DFT results

formula	symmetry	case	functional	remark	result	measured
ordered HgSe0.4Te0.6	I-4m2	on the lattice of Cd5Se2Te3	DFT-PBEsol	without LO-TO splitting	ω_max(Γ) 159 cm-1	-
B2NP	P3m1	+0.5% uniaxial strain along [1-100]	GFN1-xTB (tight binding)	-	lowest zone-center optical phonon frequency (negative if imaginary) 266.8 cm-1	-
ordered Zr0.5Ti0.5N	R-3m	+0.8% biaxial strain in the (0001) plane	DFT-PBEsol	-	strain component in the direction normal to (0001) -0.654 %	-
MgCo6Ga6	P6/mmm	-	PET-OMat-S (machine-learned potential)	-	formation energy from the elements -0.20 eV atom⁻¹	-
SiC	P3m1	-	rev-vdW-DF2	-	density of states within about 0.2 eV of the Fermi energy 0.176 states/eV per atom	-
ordered Al0.75Ga0.25As	P-43m	-2.25% biaxial strain in the (111) plane, other dimensions held	DFT-PBEsol	-	mean nearest-neighbor separation 2.417 Å; minimum distance from Ga to its nearest neighbors 2.418 Å; maximum distance from Ga to its first-shell neighbors 2.435 Å	-
BiSbTe3	C2/m	C2/m order with 67% unlike pairs	DFT (LDA)	-	theoretical energy band gap 0.00 eV	-
alpha-Sn	Fd-3m	-	GFN1-xTB (tight binding)	-	average volume per atom 34.4 Å3/atom	volume 34.19 Å³/atom (diffraction)
SnS2	-	atomically thin sheet	DFT-r2SCAN	-	lowest zone-center optical phonon frequency (negative if imaginary) 198.5 cm-1	-
Sr2InTaO6	I4/m	-	LAK	doubtful: it includes the strain energy of another functional's geometry	formation energy from the elements -3.06 eV atom⁻¹	-
MoW4Ge3Si7	Cm	-	PET-OMat-S (machine-learned potential)	-	formation energy from the elements -0.22 eV atom⁻¹	-
Cu2ZnHfO4	P-3m1	-	MACE-MPA-0 (machine-learned potential)	-	formation energy from the elements -1.62 eV atom⁻¹	-